First-principles data

At the DFT (r2SCAN) level, AlB2-type HfB<sub>2</sub> [#191] shows an enthalpy of formation of -1.1 eV atom⁻¹. When it is measured, the formation enthalpy is -80 kcal/mol (298 K).
At the DFT (PBE) level, CuZnTeI [#156] shows a calculated lowest direct bandgap of 1.07 eV.
According to DFT (r2SCAN), Ag<sub>3</sub>BiO<sub>3</sub> [#80] has a hole effective mass in the heaviest direction of 17.82 m_e, an energy separation to the next band at the valence band maximum of 0.07 eV, a closest approach in energy of the next band to the lowest conduction band in the vicinity of the CBM of 0.10 eV, a smallest energy separation to the next band among states near the valence band maximum of 0.00 eV, an energy separation between the CBM and the opposite-spin conduction band edge of 0.00 eV and an energy separation between the VBM and the opposite-spin valence band edge of 0.00 eV.
According to r2SCAN+rVV10, Rb<sub>2</sub>HgS<sub>2</sub> [#55] has an enthalpy of formation of -1.0 eV atom⁻¹.
At the DFT (r2SCAN) level, In(SH)S [#160] shows an electronic contribution to the dielectric constant from r2SCAN of 4.95.
According to DFT (r2SCAN), NaBF<sub>4</sub> [#62] has a V/N of 11 Å^3/atom. When NaBF4 (Cmcm) is measured, the volume is 12.11 Å³/atom (diffraction).
At the a learned potential, harmonic, on a structure that the potential relaxed and DFT didn't level, LaAu<sub>3</sub>TlIn<sub>3</sub> [#25] (element: La) shows a minimum optical mode frequency at Γ from a machine-learning force field (MLFF, imaginary modes negative) of 30 1/cm, a highest Γ-point phonon frequency without LO-TO splitting (machine-learning potential) of 169 1/cm, a lowest phonon frequency at cell-doubling wavevectors from a machine-learning potential (negative if imaginary) of 19 1/cm, a wavenumber of the largest imaginary mode from a machine-learned force field (written as negative, 0 if absent) of 0 1/cm, a maximum phonon frequency (machine-learning potential) of 185 1/cm and a MLIP-predicted mean phonon wavenumber of 95 1/cm.
According to DFT (r2SCAN), ZrGeSb [#129] has a charge-current spin polarization P<sub>j</sub> (majority spin positive) of 0.0 %, a lowest Drude plasma frequency in any crystal direction of 2.34 eV, a largest principal value of the plasma frequency tensor of 5.13 eV, a bulk resistivity times mean free path, ρ<sub>0λ</sub> of 18.8 10⁻¹⁶ Ω m², a best-axis resistivity scaling figure of merit ρ<sub>0</sub> × λ of 14.0 10⁻¹⁶ Ω m² and a ρλ along the worst axis of 61.7 10⁻¹⁶ Ω m².